DFT results

[DFT (PBEsol)] stishovite (SiO2): energy per atom referenced to the P3221 structure = -43.07 meV/atom
[DFT (PBE)] CdZnCl4, sheet, +2% biaxial strain in its plane: IP = 7.98 eV
[r2SCAN meta-GGA] tetragonal LiAg2Tl (I4/mmm) (remark: doubtful): Fermi-surface average of vF = 11.24 10⁵ m/s
[r2SCAN meta-GGA] GeSi3 (P3m1): calculated density = 3.150 g cm⁻³, mean NN distance = 2.366 Å, lattice parameter a = 3.874 Å, c = 12.72 Å, Ge-site bond length averaged over the 4 nearest neighbours = 2.390 Å
[MACE-MPA-0 (machine-learned potential)] trigonal CoNi2Pd (P3m1): elastic stiffness constant C44 = 68.20 GPa, VRH Poisson's ratio = 0.316, polycrystalline P-wave velocity = 5.618 km/s, speed of sound (shear waves, polycrystal) = 2.912 km/s, θD from the mean sound velocity = 421.0 K
[HSE06@PBE] KRbY2Cd2As4 (Cm): calculated band gap = 1.38 eV
[DFT (PBEsol)] trigonal MgSnN2 (P3m1), at 4 GPa: atomic volume = 13.6 A^3/atom
[SCAN] tetragonal AlB3N4 (P-4m2), +1.5% biaxial strain in the (110) plane: atomic volume = 7.0 A^3/atom
[PBE+D3(BJ)] hexagonal TaMoN2I2 (P-6m2): lattice parameter a = 3.215 Å, c = 11.36 Å, calculated density = 9.120 g cm⁻³, mean NN distance = 2.466 Å
[r2SCAN meta-GGA] cubic In4N3P (P-43m): calculated density = 6.194 g cm⁻³, mean NN distance = 2.239 Å, lattice parameter a = 5.225 Å, In-site bond length averaged over the 4 nearest neighbours = 2.267 Å
[EAM (force field)] Fe2Co3Pd3 (Fmmm): K0 = 177 GPa
[r2SCAN+rVV10] tetragonal Ti3Ag5 (P4/mmm): magnetic moment = 0.33 μB/atom
[HSE03] monoclinic Sc2Sb2Se3Te3 (Cm), at 4.5 GPa (remark: doubtful: the step to a band edge, which was taken from another method's bands, may not hold here): calculated band gap = 0.55 eV
[MACE-MPA-0 (machine-learned potential)] tetragonal Sr2TiPbO6 (P4/mmm): atomic volume = 13.9 A^3/atom
[r2SCAN meta-GGA] cubic Na2O (Pn-3m), at 2 GPa: atomic volume = 19.6 A^3/atom [observed: Na2O (Fm-3m) at ambient pressure: volume 14.25 Å³/atom (diffraction)]
[PBE+U] monoclinic Pb2V4O9F2 (C2/m): E_f = -2.39 eV/atom